{"formula": "zincblende AlSb", "xc": "r2SCAN+D3(BJ)", "volume [Å³ per atom]": 29, "lab value": "volume 28.86 Å³/atom (diffraction)"}
{"formula": "orthorhombic SnNb3Ge4", "sg": "Pmm2", "xc": "PBEsol", "volume [Å³ per atom]": 20}
{"formula": "Ta2HfSi6", "sg": "C222", "case": "on the lattice of Ta2VSi6", "xc": "LAK", "density of states within about 0.2 eV of the Fermi level [states/eV per atom]": 0.181}
{"formula": "rhombohedral InAlO3", "sg": "R32", "case": "biaxially strained by -1% in the (10-10) plane", "xc": "PBEsol", "volume [Å³ per atom]": 10}
{"formula": "tetragonal Ba2Fe2OS2F2", "sg": "I4/mmm", "xc": "vdW-DF-C09", "density of states within about 0.2 eV of the Fermi level [states/eV per atom]": 0.467, "spin polarisation near the Fermi level [%]": -52.60, "largest spin moment on one atom [μB]": 3.361}
{"formula": "tetragonal Sr2CuO2Br2", "sg": "I4/mmm", "case": "ε_[001] = +0.75%, uniaxial", "xc": "r2SCAN+D3(BJ)", "mean transverse strain [%]": -0.087}
{"formula": "tetragonal Zr2FeB2", "sg": "P4/mbm", "case": "under +1.2% shear between [001] and [100]", "xc": "WC", "net moment [μB per atom]": 0.1}
{"formula": "orthorhombic MnCuF4", "sg": "Cmmm", "xc": "PBEsol", "energy of formation [eV per atom]": -1.9}
{"formula": "orthorhombic SnSiO4", "sg": "C2221", "xc": "LAK", "mean electron mass [electron masses]": 0.52}
{"formula": "trigonal CdZn5STe5", "sg": "P3m1", "xc": "SevenNet-l3i5 (machine-learned potential)", "bulk modulus [GPa]": 43}
{"formula": "trigonal MgZnSe2", "sg": "P3m1", "xc": "LDA", "computed smallest direct gap [eV]": 1.320}
{"formula": "YIn2N3", "sg": "C2/c", "xc": "GLLB-SC", "computed band gap [eV]": 1.8}
{"formula": "trigonal K2PdC2", "sg": "P-3m1", "case": "biaxially strained by -1.5% in the (10-10) plane", "xc": "PBE", "remark": "doubtful", "hole mass (harmonic mean over directions) [m_e]": 0.698}
{"formula": "orthorhombic WMo3S8", "sg": "Imm2", "xc": "PBE+D3(BJ)", "remark": "doubtful", "mean electron mass [electron masses]": 0.58}
{"formula": "beta-BiI", "case": "biaxially strained by +3.6% in the (100) plane", "xc": "PBE+D3(BJ)", "computed band gap [eV]": 0.2, "lab value": "BiI (C2/m): band gap 0.14 eV (ARPES on cleaved)"}
{"formula": "hexagonal Ta2CrN3", "sg": "P-62m", "case": "under an applied pressure of 12 GPa", "xc": "PBEsol", "net moment [μB per atom]": 0.2}
{"formula": "rhombohedral Sc2B3N5", "sg": "R3m", "xc": "PBEsol", "computed smallest direct gap [eV]": 2.055}
{"formula": "orthorhombic Ge3Si5", "sg": "Amm2", "xc": "r²SCAN", "lattice constant a [Å]": 3.904, "lattice constant b [Å]": 7.803, "lattice constant c [Å]": 11.02, "density [g/cm³]": 3.544, "mean distance to the nearest neighbour [Å]": 2.377, "shortest distance from Ge to its first shell of neighbours [Å]": 2.388}
{"formula": "orthorhombic NaLiO8Cl2", "sg": "Amm2", "case": "biaxially strained by -1.2% in the (100) plane", "xc": "PBE", "computed band gap [eV]": 5.4}
{"formula": "rutile (TiO2)", "xc": "PBE", "volume [Å³ per atom]": 11, "lab value": "volume 10.41 Å³/atom (diffraction)"}
{"formula": "orthorhombic Sr2InNbS6", "sg": "Pmm2", "xc": "PBEsol", "remark": "doubtful: the gap is so narrow that the bands may be inverted", "mean electron mass [electron masses]": 0.74}
{"formula": "cubic PbZrO3", "sg": "Pm-3m", "xc": "PW91", "bulk modulus [GPa]": 158, "lab value": "PbZrO3 (orthorhombic (I), Pbam): bulk modulus 154 GPa (K0' fixed at 4, Birch-Murnaghan fit, X-ray diffraction)"}
{"formula": "BiSb3SeTe5", "sg": "R3m", "xc": "MACE-MPA-0+D3(BJ) (machine-learned potential)", "bulk modulus [GPa]": 36}
{"formula": "spinel Ni2GeO4", "case": "biaxially strained by +1.6% in the (001) plane", "xc": "r²SCAN", "hole mass (harmonic mean over directions) [m_e]": 1.506, "largest spin moment on one atom [μB]": 1.656, "lab value": "unstrained Ni2GeO4 (spinel, Fd-3m): ordered moment 2.2 μB (for Ni, neutron diffraction)"}
{"formula": "tetragonal Cd2SSe", "sg": "P-4m2", "case": "[100] axis strained by +2%, remaining dimensions unchanged", "xc": "PBE", "mean distance to the nearest neighbour [Å]": 2.622, "shortest distance from Cd to its first shell of neighbours [Å]": 2.598, "longest distance from Cd to its first shell of neighbours [Å]": 2.690}
{"formula": "Sb4Se3Te3", "case": "2D form, under an in-plane biaxial strain of +3%", "xc": "LDA", "remark": "doubtful: the gap is so narrow that the bands may be crossed or inverted", "computed band gap [eV]": 0.1}
{"formula": "trigonal ReSSe", "sg": "P-3m1", "case": "biaxially strained by +3% in the (0001) plane", "xc": "PBE+D3(BJ)", "density of states within about 0.2 eV of the Fermi level [states/eV per atom]": 0.714, "energy relative to the unstrained cell [meV/atom]": 8.108, "mean in-plane stress, positive in tension [GPa]": 2.679}
{"formula": "tetragonal SmZnSi", "sg": "P4/nmm", "case": "ε_[100] = -3%, uniaxial", "xc": "PBE", "volume [Å³ per atom]": 21}
{"formula": "Pb2SnHfO6", "sg": "P4/mmm", "xc": "optB88-vdW", "remark": "doubtful: it includes the strain energy of another functional's geometry", "energy of formation [eV per atom]": -2.3}
{"formula": "Heusler Co2MnSi", "sg": "Fm-3m", "xc": "WC", "remark": "doubtful", "density of states within about 0.2 eV of the Fermi level [states/eV per atom]": 0.289, "spin polarisation near the Fermi level [%]": 97.33}
{"formula": "orthorhombic ZrGeO4", "sg": "Cmmm", "xc": "rigid-ion Morse (force field)", "remark": "without LO-TO splitting", "top optical phonon [cm⁻¹]": 956, "lab value": "ZrGeO4 (I41/a): highest zone-centre phonon 802 cm⁻¹ (powder, Raman spectroscopy)"}
{"formula": "ZrSnSe4", "case": "sheet", "xc": "PBEsol", "density of states within about 0.2 eV of the Fermi level [states/eV per atom]": 0.199}